Calculated properties

crystal	space group	functional	result	experiment
Ta₃S₂	I4/mmm, no. 139	r²SCAN+D4	cell volume per atom 17.6 Å^3/atom	Ta3S2 (Aem2): volume = 18.05 Å³/atom (diffraction)
YKP₂O₇	P2₁/m, no. 11	r²SCAN	bulk modulus B0 64 GPa	-
TaW3	Fm-3m	r²SCAN	cell volume per atom 16.3 Å^3/atom	-
(112)-oriented Cu₂PtSc surface	I4/mmm, no. 139	RPBE	RPBE adsorption energy of O -1.111 eV; DFT-RPBE OOH adsorption energy 2.63 eV; ΔE_O* − ΔE_OOH* from RPBE -3.75 eV	-
Ca2ZrO4	Pbam	r²SCAN	formation enthalpy -3.50 eV atom⁻¹	-
Al₃₁FeO₄₈	R3, no. 146	PBE0	calculated band gap 5.03 eV	-
cubic BaFeO3	Pm-3m	a learned potential, on slabs that it relaxed and DFT didn't	area-weighted surface energy of the Wulff shape (MLIP-relaxed slabs, no DFT relaxation) 0.768 J/m²; relative area of the predominant {hkl} family on the equilibrium crystal shape (ECS), from MLIP-optimized slabs without DFT reoptimization 100 %; flatness of the equilibrium crystal shape from slabs relaxed with a machine-learning potential rather than DFT 1; elongation of the equilibrium crystal shape from slabs relaxed with a machine-learned potential rather than DFT 1; Wulff shape sphericity (MLIP-relaxed slabs, no DFT relaxation) 0.95	-
In₂₆CN₂₇	F4̄3m, no. 216	r²SCANh	theoretical density 6.92 g/cm³; energy above the convex hull of competing phases 107 meV per atom	-